Simulation summary

Calculations on WMo in #65 with PET-MAD-S 1.6 (machine-learned potential) yield a volume per atom of 15.9 Å3/atom.

Calculations on a two-dimensional structure of PbZnSe2 (ε_biax = +4.5% in plane) with PET-OMat-S+D3(BJ) (machine-learned potential) yield a frequency of the lowest Γ-point optical mode (negative values denote imaginary frequencies) of 20.14 cm^-1.

In the lab, In2O3 (R-3c) shows a density of 7.311 g/cm³ (hexagonal) and a = 5.49, c = 14.52 Å (corundum type). Calculations on corundum-type indium oxide in #167 with DFT-PBE yield a ρ_calc of 6.963 g/cc, a mean NN distance of 2.156 Å, a lattice parameter along the a axis of 5.575 Å, a length of lattice vector c of 14.76 Å and a mean distance d_avg of the 6 nearest atoms from the In site of 2.222 Å.

Calculations on HfTiS4 in #164 ((0001) biaxial strain, ε = -2%) with r2SCAN+D3(BJ) yield a strain perpendicular to the (0001) plane of 0.819 %.

Calculations on Ta3Nb2C5 in C2/m with PET-OMat-S (machine-learned potential) yield a formation energy of -0.60 eV atom⁻¹.

With MACE-MPA-0 (machine-learned potential), we obtain for TiMoAl4 in #13 (remark: without LO-TO splitting) a maximum zone-center phonon frequency (no LO-TO splitting) of 310 cm^-1.

When unstrained InSb (sphalerite, F-43m) is measured, the Poisson's ratio is 0.27. When unstrained InSb (zincblende, F-43m) is measured, the shear modulus is 24.2 GPa (isotropic polycrystal average) and the Young's modulus is 61.9 GPa (isotropic polycrystal average). Calculations on indium antimonide (at the lattice parameters of GaSb) with PET-OMat-S (machine-learned potential) yield a Hill-averaged shear modulus GH of 7.21 GPa, a VRH-averaged elastic modulus E of 21.04 GPa, an elastic modulus C11 of 87.04 GPa, an elastic modulus C12 of 81.98 GPa, an elastic modulus C44 of 14.07 GPa and a Poisson's ratio (Hill) of 0.458.

Calculations on yttrium chromite in #62 ((100) biaxial strain, ε = -2%) with revTPSS (remark: not the ground state) yield a magnetization M of 0.60 Bohr magnetons per atom.

With DFT (r2SCAN), we obtain for Sr2HfZrO6 in P4/mmm (on the lattice of Ba2HfZrO6) (remark: doubtful) a direction-averaged hole mass mh (harmonic mean) of 1.334 m₀.

Measurements on PbBr2 (Pnma) find a volume of 30.34 Å³/atom (diffraction). With rVV10, we obtain for lead bromide in #166 (R-3m (form 2) before relaxation) a volume per atom of 35.5 Å3/atom.

Calculations on α-lithium gallate in #166 (ε = -1.5% along [0001], all other strain components zero) with PET-OMat-S (machine-learned potential) (remark: without LO-TO splitting) yield a maximum zone-center phonon frequency (no LO-TO splitting) of 562 cm^-1.

With DFT-PBEsol, we obtain for LiTaRu2 in #225 (at the lattice parameters of LiWRu2) a density of electronic states g(E) within roughly 0.2 eV on either side of the Fermi level of 0.778 states/eV per atom and a Fermi-surface average of vF of 4.037 10⁵ m/s.

Calculations on Sc2BiAlO6 in #146 (ε_[0001] = +2%, uniaxial) with WC yield a calculated E_gap of 2.54 eV.

With DFT-PBEsol, we obtain for Cs2PdI2F4 in #12 (ε_[010] = +1%, uniaxial) (remark: doubtful) an electron effective mass m* of 0.19 m₀.

With rigid-ion Morse (force field), we obtain for Ca2SnZrO6 in Fm-3m (at 10 GPa) (remark: without LO-TO splitting) a maximum zone-center phonon frequency (no LO-TO splitting) of 1082 cm^-1.

With DFT (r2SCAN), we obtain for W2NbCrN4 in #156 ((0001) biaxial strain, ε = +2%) a lattice parameter along the a axis of 2.897 Å, a length of lattice vector c of 22.23 Å, a ρ_calc of 11.69 g/cc, a mean NN distance of 2.149 Å, a shortest Cr–neighbor distance in the first coordination shell of 2.083 Å and a distance from chromium to the furthest atom in its first coordination sphere of 2.119 Å.

Calculations on CdZnO2 in #156 with PBE+D3 (remark: doubtful: it includes the strain energy of another functional's geometry) yield a formation energy of -1.19 eV atom⁻¹.

With PET-MAD-S 1.6 (machine-learned potential), we obtain for V4N in Pm-3m a bulk modulus B of 209 GPa.

Calculations on Cd2SSe in #115 (ordered P-4m2 structure with 67% unlike-atom pairs) with PET-OMAD-S (machine-learned potential) yield an energy relative to the ordered I212121 structure of 1.559 meV per atom.

Calculations on ScZnAlO4 in #160 with DFT-PBEsol yield a ρ_calc of 4.233 g/cc, a mean NN distance of 1.968 Å, a lattice parameter along the a axis of 3.245 Å, a length of lattice vector c of 25.98 Å and a mean distance d_avg of the 6 nearest atoms from the Al site of 2.069 Å.

Calculations on AlPSe4 in #23 with rev-vdW-DF2 yield a volume per atom of 27.6 Å3/atom.

With DFT-PBE, we obtain for Sc2AlGaO6 in #8 ((010) biaxial strain, ε = +1.2%) a distance from gallium to the furthest atom in its first coordination sphere of 1.959 Å and a strain perpendicular to the (010) plane of -0.588 %.

With DFT-PBE, we obtain for GaAlAs2 in P3m1 (-1.5% biaxial strain in the (0001) plane) a direction-averaged hole mass mh (harmonic mean) of 0.174 m₀.

Calculations on Ni4SiPd3 in #6 (AFM, alternating (010) planes) with DFT-PBE yield a density of electronic states g(E) within roughly 0.2 eV on either side of the Fermi level of 1.304 states/eV per atom and a largest local magnetic moment (spin contribution) of 0.000 μ_B.

Calculations on Y2Sc2InN5 in #160 (biaxially strained by -4.5% in the (11-20) plane, cell otherwise fixed) with AM05 yield a direction-averaged hole mass mh (harmonic mean) of 0.407 m₀, a strain-induced change in total energy of 80.24 meV per atom and an average of the two in-plane principal stresses (tension taken as positive) of -24.86 GPa.

Calculations on PtCu4 in #71 with MACE-MPA-0 (machine-learned potential) yield a volume per atom of 12.8 Å3/atom.

With HSE06@PBE, we obtain for Al3As2Sb in I-4m2 (+1.5% uniaxial strain along [001], other dimensions held) a calculated Eg (direct) of 1.821 eV.

With MACE-MPA-0 (machine-learned potential), we obtain for In2Ga2AlAs5 in C2 a Hill-averaged shear modulus GH of 25.84 GPa, a VRH-averaged elastic modulus E of 67.67 GPa, a Γ-point frequency of the computational cell's topmost phonon branch of 331.8 cm^-1 and an energy difference ΔE with respect to the Imm2 arrangement having 40% dissimilar-atom pairs of -0.266 meV per atom.

Calculations on In5AlAs6 in P-4m2 (at 6 GPa) with DFT-PBEsol yield a volume per atom of 25.0 Å3/atom.

Measurements on Co (α, hexagonal, P63/mmc) find a density of 8.9 g/cm³. Calculations on cobalt in #227 with DFT-PBEsol yield a ρ_calc of 8.910 g/cc, a mean NN distance of 2.397 Å, a lattice parameter along the a axis of 6.412 Å and a smallest separation between any cobalt atom and another atom of 2.267 Å.

Calculations on PbSnHfTiO6 in #216 with hybrid DFT (HSE06) (remark: doubtful: the step to a band edge, which was taken from another method's bands, may not hold here) yield a calculated Eg (direct) of 3.591 eV.

With r2SCANh, we obtain for K5LiSe3 in #189 (under 2 GPa pressure) a calculated Eg (direct) of 2.473 eV.